According to r2SCAN meta-GGA, orthorhombic Rb2SiAs2 (Ibam, orthorhombic) has an average volume per atom of 32.5 A^3/atom.
At the r2SCAN meta-GGA level, tetragonal TiMnH4 (P4/mmm, tetragonal) shows a largest local moment of 2.93 μ_B, a μ_0M_s of 0.00 T, an unsigned degree of spin polarisation at EF of 0.00 % and an E(lowest non-FM order) − E(FM) of -90 meV per magnetic atom.
According to AMSET (on r2SCAN's bands), tetragonal SrZnAsF (P4/nmm, tetragonal) has an electron drift mobility in the PV cell of 86.7 cm2/V·s and a hole mobility in the cell of 23.0 cm2/V·s.
According to AFQMC on cohesion (against r2SCAN), alpha-cristobalite GaPO4 has a cohesive energy correction ΔE_coh from AFQMC of -0.02 eV atom⁻¹.
At the r2SCAN meta-GGA level, wurtzite LiCl shows a modulus of rigidity of 9 GPa and a Young's modulus of 25 GPa. When LiCl (Fm-3m) is measured, the shear modulus is 19.3 GPa. When LiCl (NaCl structure, Fm-3m) is measured, the Young's modulus is 47.97 GPa (polycrystal, 298 K, Voigt-Reuss-Hill average of single-crystal constants, from single-crystal elastic constants).
According to r2SCAN+U, MnSnO4 (Cmmm) has a cathodic limit vs. Li of 3.46 V and a Q_red (first step, Li uptake) of 51 mAh/g.
At the r2SCAN, harmonic level, CrB-type ThRu shows a minimum optical phonon frequency at q = 0 (r2SCAN, imaginary given as negative) of 73 cm⁻¹, a r2SCAN wavenumber of the highest optical mode at Γ excluding the non-analytical term of 148 cm⁻¹, a lowest cell-doubling phonon frequency (r2SCAN, negative if imaginary) of 20 cm⁻¹, a largest imaginary phonon frequency (r2SCAN, given as negative, 0 if none) of 0 cm⁻¹, a phonon cutoff frequency from r2SCAN of 168 cm⁻¹ and a mode-averaged phonon frequency ω_avg from the r2SCAN meta-GGA of 99 cm⁻¹.
At the r2SCAN meta-GGA level, cubic CoIn4 (Im-3m, cubic) shows a modulus of rigidity of 31 GPa and a Young's modulus of 79 GPa.
According to r2SCAN meta-GGA, tetragonal YMn8Ga4 (I-4m2, tetragonal) has a bulk modulus B0 of 55 GPa.
According to r2SCAN+U, tetragonal LiGdMo2O8 (I-4, tetragonal) has an average volume per atom of 12.4 A^3/atom.
According to r2SCAN meta-GGA, monoclinic B8O (Cm, monoclinic) has a net spin moment of 0.00 μ_B/atom.
According to r2SCAN meta-GGA, cubic Co2TaAl(211) (Fm-3m, cubic) has an electron work function of 4.07 eV.
According to r2SCAN meta-GGA, CsCl-type CaHg(111) (Pm-3m, cubic) has a surface formation energy of 0.75 J/m².
According to derived from AFQMC on cohesion (with the RPA's size correction), tetragonal CuMg2InS4 (I-42m, tetragonal) has an electron correlation contribution to the cohesive energy of 1.37 eV atom⁻¹.
At the r2SCAN meta-GGA level, tetragonal CuCdF4 (I4/mcm, tetragonal) shows an average volume per atom of 12.2 A^3/atom. Measurements on it find a volume of 12.21 Å³/atom (293 K, diffraction).
According to r2SCAN+rVV10, chalcopyrite CdSiAs2 has a fully quasi-harmonic mean linear thermal expansivity at T = 300 K computed with r2SCAN of 5.4 ppm/K, a proportion of the positive part of the thermal expansion coefficient α at 300 K cancelled by phonons with Grüneisen parameter γ < 0, from the r2SCAN functional of 17 %, a lowest linear thermal expansion coefficient in any direction at 300 K (r2SCAN) of -0.1 ppm/K and a highest linear thermal expansivity over all directions at 300 K from r2SCAN of 8.0 ppm/K.